With band alignment in G0W0 (on r²SCAN's bands), we obtain for the LiNbO3-type O$_{3}$SnZn (10$\bar{1}$0) surface (#161) an IP (G0W0) of 8.35 eV and an EA (G0W0) of 4.70 eV.
With r²SCAN+rVV10, we obtain for SbSn$_{4}$Te$_{3}$ (#139) a net magnetic moment μ of 0.00 μB/atom.
Calculations on S$_{4}$SiSr$_{2}$ (#11) with r²SCAN+rVV10 yield an effective hole mass m$_{h}$* along the direction of smallest mass of 0.46 m₀, a hole effective mass in the heaviest direction of 17.23 m₀, an energy separation between the VBM and the opposite-spin valence band edge of 0.00 eV and a splitting between the top two valence bands at the VBM of 0.18 eV.
With RPBE, we obtain for AsSb$_{3}$Sn$_{2}$Zn$_{2}$ (#5) (remark: relaxed again to a volume 9% larger than its try's) a hydrogen adsorption energy calculated with the RPBE functional of 0.42 eV.
Calculations on Ge2P2S6 (R-3) with r²SCAN+rVV10 yield a ΔH$_{f}$ of -0.25 eV atom⁻¹.
Calculations on PbPd$_{4}$Sb$_{3}$ (#187) with r2SCAN yield a ΔH$_{f}$ of -0.40 eV atom⁻¹.
With r2SCAN, we obtain for LaIrSi3 (I4mm) an average volume per atom of 18.1 Å³/atom. Experimentally, it has a volume of 17.99 Å³/atom (diffraction).
Calculations on AsSc$_{5}$Se$_{4}$ (#166) with r2SCAN yield an average volume per atom of 20.4 Å³/atom.
Calculations on Te$_{3}$Zr (#11) with r²SCAN+D4 yield an exfoliation energy of 18.7 meV/Å^2.
Calculations on CeN$_{2}$Sr (#166) with r²SCAN+rVV10, without spin-orbit coupling, at 300 K yield an electron effective mass for density of states calculations of 9.88 m₀ and a DOS effective mass m$_{d}$* for holes of 3.38 m₀.
Calculations on Fe$_{2}$O$_{5}$Sr$_{2}$ (#69) with HSE06 yield a calculated E$_{g}$ of 3.13 eV. When Fe2O5Sr2 (Ima2) is measured, the band gap is 2.0 eV (film, optical transmission edge).
With r2SCAN, we obtain for the Sc$_{3}$Si (120) surface (#86) a surface energy γ of 1.32 J m-2.
Calculations on the antiperovskite CCdNi$_{3}$ (310) surface (no spin) with r2SCAN yield an E$_{vac}$ − E$_{F}$ of 4.67 eV.
Calculations on HfSbTe (#71) with r2SCAN yield a crystallographic density D$_{x}$ of 9.33 g/cc, a signed distance to the hull of all other phases (positive above) of -4 meV atom⁻¹, a cohesive energy of 4.48 eV atom⁻¹ and a DOS at the Fermi level of 0.15 per eV per atom.
Calculations on Hg4CdTeSe4 (I-4m2) with r²SCAN+rVV10 yield a ΔH$_{f}$ of -0.31 eV atom⁻¹.
Calculations on As$_{3}$Na$_{3}$Pd (#12) with r2SCAN yield an average volume per atom of 21.1 Å³/atom.
Calculations on V (#223) with r2SCAN yield a site magnetic moment (max.) of 0.53 μB, a saturation magnetization of 0.00 T, an absolute spin polarisation at the Fermi level of 0.00 % and a ferromagnetic stabilization energy relative to the lowest competing magnetic order of -4 meV per magnetic atom.
Calculations on Al$_{2}$Au$_{6}$In (#139) with r²SCAN+rVV10 yield a bulk modulus B$_{0}$ of 140 GPa.
Calculations on KO$_{8}$P$_{2}$Ta (#12) with r²SCAN+rVV10 yield a crystallographic density D$_{x}$ of 3.93 g/cc, a signed distance to the hull of all other phases (positive above) of -5 meV atom⁻¹ and a cohesive energy of 5.96 eV atom⁻¹.
Calculations on ordered Fe$_{3}$Ga$_{0.5}$Al$_{0.5}$ (#65) with r2SCAN yield an elastic shear modulus of 55 GPa and an elastic modulus (E) of 149 GPa.
Calculations on Nb$_{12}$Te$_{16}$Tl (#8) with r²SCAN+rVV10 yield an average volume per atom of 25.2 Å³/atom.
With PBEsol, we obtain for CuSb (#194) a net magnetic moment μ of 0.00 μB/atom.
Calculations on Dy2SbSe (R-3m) with r²SCAN+rVV10 yield a surface energy weighted by Wulff facet area fractions of 0.75 J m-2, a relative area of the most exposed facet family in the Wulff construction of 96 %, an equilibrium morphology flatness of 1.006, an elongation of the equilibrium crystal shape of 1, a Wadell sphericity of the Wulff polyhedron of 0.81 and a formation energy of a 5 nm nanoparticle of -1.550 eV atom⁻¹.
Calculations on SbO(AsO4) (P212121) with r2SCAN yield a bulk modulus B$_{0}$ of 67 GPa.